DFT results

## rhombohedral MnGeO₃ (manganese metagermanate) (space group #161)
PET-OMat-S (machine-learned potential) results
remark: not the ground state
cell volume per atom: 10.4 A^3/atom
experimental value: MnGeO3 (Pbca): volume 12.20 Å³/atom (diffraction)

## Zn2HfGeO6 (space group R3), at 4 GPa
PBEsol results
cell volume per atom: 10.3 A^3/atom

## ScBN2 (space group I41/amd), at 5 GPa
PBE results
cell volume per atom: 9.8 A^3/atom

## HfSn3O8 (space group Cmmm), at 4.5 GPa
r²SCAN results
cell volume per atom: 10.7 A^3/atom

## monoclinic CoPdTe₄ (space group #10), under biaxial strain of -1.6% in the (001) plane
PET-OMat-S (machine-learned potential) results
cell volume per atom: 23.9 A^3/atom

## rhombohedral Au₂InSnSb₂ (space group #160), ε_[0001] = -1.5%, uniaxial
PET-OMAD-S (machine-learned potential) results
cell volume per atom: 24.9 A^3/atom

## hexagonal Hf₃C₂ (space group #194), 6 GPa
r²SCAN results
cell volume per atom: 14.5 A^3/atom

## monoclinic Sc₈P₃I₃ (space group #12), ε_[001] = -0.5%, uniaxial
PBE results
cell volume per atom: 23.7 A^3/atom

## rock-salt BaS (space group Fm-3m)
r²SCAN results
cell volume per atom: 33.1 A^3/atom
experimental value: volume 32.58 Å³/atom (diffraction)

## orthorhombic TaNb₇N₈ (space group #42)
revTPSS results
cell volume per atom: 10.8 A^3/atom

## Pb3Ti2SiO9 (space group P4/mmm), at 2.5 GPa
PET-OMat-S (machine-learned potential) results
cell volume per atom: 11.7 A^3/atom

## NaLaSn2O6 (space group I-42m)
PBE results
cell volume per atom: 13.3 A^3/atom